At the PBEsol level, the (10-11) surface plane of Zr3Hf2N4 [P-3m1] (10.9 Å slab) shows a WF of 3.48 eV. According to LDA, the (11-20) surface plane of WSiC2 [R3m] (6.2 Å slab) (remark: doubtful: it includes the strain energy of another functional's geometry) has a surface energy per unit area of 2.44 J m⁻². According to HSE06, the (110) surface plane of Ru2MnTa3 [P4/mmm] (8.6 Å slab) (remark: doubtful: it includes the strain energy of another functional's geometry) has a surface energy per unit area of 2.76 J m⁻². At the MVS level, the (100) surface of Ta4Co5 [I4/mmm] (4.0 Å film) shows a net magnetization of 0.90 μB per atom. According to r2SCAN, a substitutional indium impurity at the gallium site in Ga2Ni3La2 [P21/m] (1-in-8 replacement) has an energy of substitution of 0.44 eV. At the r2SCAN+rVV10 level, Br substituting for B (3-fold site) in Ti3B4 [Immm] (25% Br) shows a density of states N(E) averaged over approximately EF ± 0.4 eV of 0.347 states/eV per atom. At the r2SCAN level, a substitutional scandium impurity at the calcium site in Ti2CaO4 [Cmcm] (1-in-6 replacement) shows a density of states N(E) averaged over approximately EF ± 0.4 eV of 0.448 states/eV per atom. At the r2SCAN level, Sc3CuAg2Se6 [P-31m] (remark: doubtful: the cell and its end members may not have kept one structure) shows a mixing energy relative to ScCuSe2 and ScAgSe2 in the P-3m1 structure of 18.35 meV per atom. According to HSE06, a substitutional nitrogen impurity at the oxygen site (site 1 of 3) in NbCsP2O8 [C2/m] (1-in-24 replacement) (remark: doubtful) has a computed widest gap in the density of states around EF of 2.084 eV. According to r2SCAN, the (001) surface plane of CuNiTe [P4/nmm] (5.8 Å slab) has a WF of 4.47 eV. According to AM05, RuIr3 [I4/mmm] has a density of states N(E) averaged over approximately EF ± 0.4 eV of 0.907 states/eV per atom. At the PBEsol level, a neutral Ni-on-Ge antisite in CaNiRuGe2 [I-4m2] (25-atom cell) shows a density of states N(E) averaged over approximately EF ± 0.4 eV of 0.549 states/eV per atom. At the r2SCAN level, In2ZnTi [P4/mmm] shows a density of states N(E) averaged over approximately EF ± 0.4 eV of 0.364 states/eV per atom. At the HSE12s level, the (0001) surface plane of InNi3 [P63/mmc] (8.3 Å slab) shows a computed energy band gap of 0.00 eV. Experiment gives bulk InNi3 (P63/mmc) a band gap of 0 eV (a metal, no gap). According to LDA, a substitutional bismuth impurity at the tellurium site (next to 2 Hf and 1 Zr) in a sheet of ordered Hf0.5Zr0.5STe (doped with 25% bismuth) has a WF of 5.40 eV. At the HSE06 level, the (100) surface plane of AuAgRb2H6 [I4/mmm] (8.7 Å slab) shows an electron affinity χ of 1.81 eV. According to HSE06, the (110) surface plane of ordered InAs0.5Sb0.5 [Pmc21] (15.4 Å slab) has an electron affinity χ of 4.11 eV. According to HSEsol, the (11-20) surface plane of Mo3Nb2 [R-3m] (9.0 Å slab) has a density of states N(E) averaged over approximately EF ± 0.2 eV of 0.588 states/eV per atom. At the HSE06 level, the (11-20) surface plane of Mo4NbTa2Ti [R-3m] (4.5 Å slab) shows a computed energy band gap of 0.00 eV. According to r2SCAN, the (10-10) surface plane of K2HF [R-3m] (6.7 Å slab) has an ionisation energy of 2.90 eV. According to r2SCAN, a neutral strontium interstitial in IrHfSr2O6 [C2/m] (simulation box of 30 atoms) has a greatest distance moved by any host atom of 1.343 Å. At the PBEsol level, a substitutional potassium impurity at the lithium site in LiO [P42/mnm] (1-in-16 replacement) shows a computed widest gap in the density of states around EF of 2.959 eV and a computed energy of the lowest unoccupied state relative to the highest occupied state of 2.959 eV. In the lab, undoped LiO (P63/mmc) shows an optical gap of 3.0 eV (powder, 295 K, UV/Vis diffuse reflectance). According to optB86b-vdW, PbBPO5 [P3121] has a computed widest gap in the density of states around EF of 4.454 eV and a computed energy of the lowest unoccupied state relative to the highest occupied state of 4.454 eV. At the optB88-vdW level, the (10-10) surface plane of InAu2Ca [P63/mmc] (12.2 Å slab) shows a WF of 3.83 eV.